Calculated properties

[r2SCAN+rVV10] hexagonal MoMnIr6 (space group P-6m2) (remark: not the ground state; doubtful: it includes the strain energy of another functional's geometry): ΔHf = -0.28 eV per atom
[DFT-LDA] cubic ordered Ge0.5Si0.5O2 (space group F-43m) (remark: doubtful: it includes the strain energy of another functional's geometry): ΔHf = -2.45 eV per atom
[rMS-RPBEl] orthorhombic LaAlC (space group Cmcm) (remark: doubtful: it includes the strain energy of another functional's geometry): ΔHf = -0.29 eV per atom
[RPA@r2SCAN] orthorhombic BAl3Sb2As2 (space group Cmm2): ΔHf = -0.20 eV per atom
[LAK] tetragonal ordered Hf0.5Ti0.5O2 (space group P4/nmm) (remark: doubtful: it includes the strain energy of another functional's geometry): ΔHf = -3.46 eV per atom [observed: HfTiO4 (orthorhombic alpha-PbO2 type, disordered, Pbcn): formation enthalpy = -2034 kJ/mol (powder, 298 K, oxide-melt solution calorimetry with tabulated oxide enthalpies)]
[GGA-PBEsol] Y5ScSb6 (space group C2/m): ΔHf = -1.15 eV per atom
[r2SCAN+rVV10] monoclinic CuMn2Se4 (space group C2/m) (remark: doubtful: it includes the strain energy of another functional's geometry): ΔHf = -0.61 eV per atom
[PET-OMat-S (machine-learned potential)] orthorhombic CoNiCu6 (space group Cmmm): ΔHf = 0.08 eV per atom
[GGA-PBEsol] orthorhombic BeAu2GeSe4 (space group Ama2): ΔHf = -0.14 eV per atom
[r2SCAN+rVV10] HgMg2S3 (space group P3m1): ΔHf = -1.19 eV per atom
[GGA-PBEsol] tetragonal NbW2O6 (space group P4_2/mnm): ΔHf = -2.18 eV per atom
[DFT-LDA] Sc2SSeTe (space group Pm) (remark: doubtful: it includes the strain energy of another functional's geometry): ΔHf = -1.69 eV per atom
[rMS-RPBEl] cubic Ba2BiPO6 (space group Fm-3m): ΔHf = -1.96 eV per atom
[r²SCAN] orthorhombic NbWCr4 (space group Pmma) (remark: doubtful: it includes the strain energy of another functional's geometry): ΔHf = 0.22 eV per atom
[DFT-LDA] orthorhombic ordered In0.5Sc0.5N (space group Pmc2_1) (remark: doubtful: it includes the strain energy of another functional's geometry): ΔHf = -1.07 eV per atom
[GGA-PBEsol] Eu2PtCuAl4 (space group Amm2): ΔHf = -0.63 eV per atom
[PET-OMat-S (machine-learned potential)] LaNiGeN (space group P4/nmm): ΔHf = -0.91 eV per atom
[HSE06+D3(BJ)] orthorhombic TiP4 (space group Cmmm): ΔHf = -0.43 eV per atom
[r²SCAN] cubic Fe2MnNi (space group Fm-3m): ΔHf = 0.11 eV per atom
[HSE] orthorhombic Sr2Au2Bi (space group Immm): ΔHf = -0.76 eV per atom
[PET-MAD-S 1.6 (machine-learned potential)] Hf3TiC2S2 (space group P-3m1), P-3m1 order with 5% unlike pairs: ΔHf = -1.50 eV per atom
[HSE] orthorhombic Na3ClI2 (space group Imm2): ΔHf = -1.55 eV per atom
[PET-OMat-S (machine-learned potential)] rhombohedral V2Ti3Hf2N7 (space group R3m): ΔHf = -1.54 eV per atom
[TPSS] cubic Hf3Pt (space group Pm-3n): ΔHf = -0.53 eV per atom